DFT results

MnCN2 (R-3m) was studied in DFT (r2SCAN), where its depth of absorption at 30.4 nm by TDDFT equals 21.0 nm, its depth of absorption at 58.4 nm by TDDFT equals 9.0 nm, its reflectance at 30.4 nm by TDDFT equals 0.84 % and its reflectance at 58.4 nm by TDDFT equals 10.5 %.
Within r2SCAN+rVV10, NaNbSe2 (P63/mmc) is found to have a bulk modulus of 71 GPa.
Within r2SCAN, Reuss's bound at 300 K, BT4 (No. 59) is found to have a Reuss bulk modulus at 300 K by r2SCAN of 146.4 GPa.
Sc₂Hf₃N₄ (No. 12) was studied in DFT (r2SCAN), where its formation energy equals -1.84 eV/atom.
Within DFT (r2SCAN), Th2N2Te (I4/mmm) is found to have a density of 9.26 g/cm³, an energy above competing phases of -365 meV/atom and a cohesive energy of 6.81 eV/atom. In experiments on it, the density is 9.44 g/cm³ (U2N2Sb type, X-ray density, X-ray diffraction).
Within DFT (r2SCAN), Ca2(O2)F2 (C2/m) is found to have a net magnetic moment of 0.00 μB/atom.
Within AMSET without the carriers' screening of phonons (r2SCAN's bands fitted to HSE06's, with spin-orbit coupling), BaMg₂Sb₂ (No. 164) is found to have a mobility of holes at 900 K by AMSET of 18 cm²/(V s), a peak power factor with holes at 900 K by AMSET of 11.8 μW/(cm K²), a Seebeck coefficient with 10¹⁹ holes per cm³ at 900 K by AMSET of 394 μV/K, a peak figure of merit with holes at 900 K for an assumed lattice of 0.68, a mobility of holes at 900 K by AMSET along the second-best axis of 19 cm²/(V s) and a rate at which polar phonons scatter holes in the pure crystal at 900 K of 192.6 per ps.
Within r2SCAN+rVV10, La₂GeTe₄ (No. 12) is found to have a formation energy of -1.21 eV/atom.
Within DFT (r2SCAN), ErCr4Al8 (I4/mmm) (remark: 4f moments left out) is found to have a largest atomic moment of 2.87 μB, a magnetisation of 0.00 T, a size of the spin polarisation at Fermi level of 0.00 % and a lead of parallel spins over the best other order of -405 meV per magnetic atom.
Within DFT (r2SCAN), Sr₂PdCu (No. 11) is found to have a density of 5.17 g/cm³, an energy above competing phases of 8 meV/atom, a cohesive energy of 3.25 eV/atom and a states at Fermi level of 0.45 per eV per atom.
TaNb4Ge3 (I4/mcm) was studied in DFT (r2SCAN), where its shear modulus equals 104 GPa and its Young's modulus equals 264 GPa.
Within hybrid DFT (HSE06), cadmium thiogallate (CdGa₂S₄) is found to have a calculated band gap of 3.30 eV. In experiments on CdGa2S4 (I-4), the band gap is 3.44 eV.